Computed values

According to DFT (PBEsol), PdCoOSe (No. 160) (remark: without LO-TO splitting) has a top optical phonon of 586 cm-1.
According to SevenNet-0 (machine-learned potential), Fe14CoNi (No. 65) (remark: without LO-TO splitting) has a top optical phonon of 327 cm-1.
At the r2SCAN meta-GGA level, Na3NbO8 (I-42m) (remark: without LO-TO splitting) shows a top optical phonon of 908 cm-1.
According to SevenNet-l3i5 (machine-learned potential), C15 NaAu2 (remark: without LO-TO splitting) has a top optical phonon of 186 cm-1.
According to MS2, trigonal Te (P3121) (remark: without LO-TO splitting) has a top optical phonon of 133 cm-1. In experiments on it, the highest zone-centre phonon is 141.1 cm⁻¹ (hexagonal (trigonal) tellurium, Raman).
At the r2SCAN meta-GGA level, TiGa (No. 129) (remark: without LO-TO splitting) shows a top optical phonon of 230 cm-1.
At the DFT-LDA level, SiGe3 (No. 187) (+2% uniaxial strain along [1-100]) (remark: without LO-TO splitting) shows a top optical phonon of 461 cm-1.
According to PBE+D3(BJ), PbMnI4 (No. 166) (remark: without LO-TO splitting) has a top optical phonon of 168 cm-1.
At the PET-OMat-S (machine-learned potential) level, strontium sulfide (SrS) (No. 225) (on the lattice of SrSe) (remark: without LO-TO splitting) shows a top optical phonon of 125 cm-1. In experiments on unstrained SrS (NaCl type, Fm-3m), the zone-centre TO phonon is 194 cm⁻¹.
According to DFT-LDA, Sc2Ge2Se5 (P-3m1) (remark: without LO-TO splitting) has a top optical phonon of 287 cm-1.
According to PET-MAD-S 1.6 (machine-learned potential), CZTSe (Cu2ZnSnSe4) (No. 121) (+0.5% biaxial strain in the (100) plane) (remark: without LO-TO splitting) has a top optical phonon of 215 cm-1. As measured, unstrained Cu2ZnSnSe4 (I-4) has a highest zone-centre phonon of 236 cm⁻¹ (powder, Raman).
At the PET-OMat-S (machine-learned potential) level, KScTi2O6 (No. 123) (remark: without LO-TO splitting) shows a top optical phonon of 814 cm-1.
At the PET-OMat-S (machine-learned potential) level, Pt3PdSiGe3 (No. 6) (remark: without LO-TO splitting) shows a top optical phonon of 351 cm-1.
According to rVV10, a 2D sheet of tungsten disulfide (WS2) (remark: without LO-TO splitting) has a top optical phonon of 415 cm-1.
According to DFT (PBEsol), LiBaBi (No. 187) (remark: without LO-TO splitting) has a top optical phonon of 334 cm-1.
According to PET-OMat-S (machine-learned potential), hcp silver (-1.5% biaxial strain in the (0001) plane) (remark: without LO-TO splitting) has a top optical phonon of 159 cm-1.
According to PET-MAD-S 1.6 (machine-learned potential), SnGe2N4 (No. 160) (remark: without LO-TO splitting) has a top optical phonon of 878 cm-1.
At the DFT (PBE) level, LaCu2 (No. 191) (at 2 GPa) (remark: without LO-TO splitting) shows a top optical phonon of 187 cm-1.
According to DFT (PBEsol), LaScO3 (P3m1) (at 12 GPa) (remark: without LO-TO splitting) has a top optical phonon of 608 cm-1.
At the SevenNet-0+D3(BJ) (machine-learned potential) level, InGaSe2 (No. 160) (remark: without LO-TO splitting) shows a top optical phonon of 254 cm-1.
At the PBE+D3(BJ) level, TlRbSn2I6 (P4/mmm) (remark: without LO-TO splitting) shows a top optical phonon of 123 cm-1.
According to r2SCAN+rVV10, h-boron nitride (No. 194) (-0.75% biaxial strain in the (0001) plane) (remark: without LO-TO splitting) has a top optical phonon of 1410 cm-1. In the lab, unstrained BN (hexagonal, AA' stacking, P63/mmc) shows a highest zone-centre phonon of 1366 cm⁻¹ (Raman spectroscopy).
According to DFT (PBEsol), LiSrGaP2 (No. 119) (+2% uniaxial strain along [110], other dimensions held) (remark: without LO-TO splitting) has a top optical phonon of 439 cm-1.
At the DFT (PBE) level, a 2D sheet of Sn2STe (remark: without LO-TO splitting) shows a top optical phonon of 271 cm-1.
At the PBE+D3(BJ) level, ZrCl4 (P2/c) (+1.5% biaxial strain in the (010) plane, other dimensions held) (remark: without LO-TO splitting) shows a top optical phonon of 394 cm-1.
According to SevenNet-0 (machine-learned potential), HfZrNb2O8 (No. 115) (remark: without LO-TO splitting) has a top optical phonon of 545 cm-1.
At the SevenNet-l3i5+D3(BJ) (machine-learned potential) level, ZnLaScO4 (No. 107) (remark: without LO-TO splitting) shows a top optical phonon of 696 cm-1.
At the DFT-LDA level, InAlAsSb (R3m) (remark: without LO-TO splitting) shows a top optical phonon of 351 cm-1.
At the DFT (PBE) level, h-ScN (P63/mmc) (remark: without LO-TO splitting) shows a top optical phonon of 497 cm-1. In the lab, ScN (Fm-3m) shows a highest zone-centre phonon of 340.7 cm⁻¹ (film, spectroscopic ellipsometry).
According to vdW-DF-C09, zinc oxide (ZnO) (remark: without LO-TO splitting) has a top optical phonon of 559 cm-1. As measured, ZnO (P63mc) has a highest zone-centre phonon of 551.7 cm⁻¹ (single crystal, 10 K, inelastic neutron scattering).
According to PET-MAD-S 1.6 (machine-learned potential), titanium nitride (TiN) (+4.5% shear strain between [001] and [110]) (remark: without LO-TO splitting) has a top optical phonon of 538 cm-1.
At the DFT (PBE) level, GaAlN2 (No. 160) (on the lattice of InAlN2) (remark: without LO-TO splitting) shows a top optical phonon of 551 cm-1.